Simulation summary

## rhombohedral CdSnO3 (cadmium tin oxide) (R3c, #161)
PET-OMAD-S (machine-learned potential) results
remark: without LO-TO splitting
ω_max(Γ): 673 1/cm

## Ag2ZnSiO4 (Pc), -3% biaxial strain in the (001) plane
PET-MAD-S 1.6 (machine-learned potential) results
remark: without LO-TO splitting
ω_max(Γ): 920 1/cm

## tetragonal Zn5Al2S8 (zinc aluminum sulfide) (I-4m2, #119)
HISS results
theoretical bandgap energy: 4.1 eV

## orthorhombic Ga3BAs2Sb2 (Pmm2, #25)
DFT-PBEsol results
remark: without LO-TO splitting
ω_max(Γ): 510 1/cm

## tetragonal Ga2SiTe (I-42d, #122), uniaxially strained by -2% along [001]
PBEsol+D3 results
strain energy E_s: 1.958 meV/atom
longitudinal stress in uniaxial tension (+) or compression (−): -1.195 GPa

## orthorhombic intermetallic FeNi4 (Immm, #71)
EAM (force field) results
volume per atom: 11 Å^3/atom

## orthorhombic Sc2ZrSe4 (scandium zirconium selenide) (Cmmm, #65)
DFT-r2SCAN results
room-temperature resistivity: 62 μΩ·cm

## trigonal ordered Sn0.5Ge0.5 (P3m1, #156), under biaxial strain of +0.75% in the (11-20) plane
HISS results
volume per atom: 28 Å^3/atom

## In3AlAs3Sb (Pm)
mBJ results
hole eff. mass (directional harmonic avg.): 0.131 m_0

## CaBiO3 (R3), at 15 GPa
DFT-HSE06 results
theoretical minimum direct band gap: 3.752 eV

## orthorhombic LaCoSi3 (lanthanum cobalt silicide) (Fmm2, #42)
DFT-PBEsol results
remark: doubtful: it relaxed to a cell whose proportions differ from the given one's by over 8%
volume per atom: 16 Å^3/atom

## trigonal ordered Zn0.25Cd0.75As2 (P-3m1, #164)
DFT-PBEsol results
electronic density of states near the Fermi level (within about 0.4 eV): 0.380 states/eV per atom
Hill shear modulus: 21.15 GPa
Hill-averaged Young's modulus: 56.31 GPa
second-order elastic constant C11: 98.08 GPa
second-order elastic constant C12: 32.93 GPa
second-order elastic constant C13: 40.35 GPa

## rhombohedral NaNCO (R3m, #160), under an applied pressure of 2.5 GPa
DFT-PBEsol results
volume per atom: 13 Å^3/atom
experiment: NaNCO (R3m) at ambient pressure: volume = 13.93 Å³/atom (diffraction)

## tetragonal intermetallic Au2CuIn (I4/mmm, #139)
DFT-HSE06 results
theoretical bandgap energy: 0.0 eV

## tetragonal K2RbCsOI2 (I4mm, #107)
N12 results
remark: without LO-TO splitting
ω_max(Γ): 271 1/cm

## rhombohedral ordered In0.5Al0.5N (R3m, #160), under biaxial strain of +1.6% in the (10-10) plane
DFT-PBEsol results
volume per atom: 13 Å^3/atom